At the HSE06 hybrid DFT level, Ga2S2Se in P-3m1 shows a calculated VBM–CBM gap of 0.00 eV.

At the r2SCAN meta-GGA level, ScTlS₂ in P6₃/mmc, no. 194 shows a calculated VBM–CBM gap of 1.21 eV. When it is measured, the band gap is 1.51 eV (optical).

According to HSE06 hybrid DFT, wurtzite-stannite Cu₂ZnSnS₄ has a calculated VBM–CBM gap of 1.28 eV.

According to r2SCAN meta-GGA, a sheet of HfSe2 has a calculated VBM–CBM gap of 1.04 eV.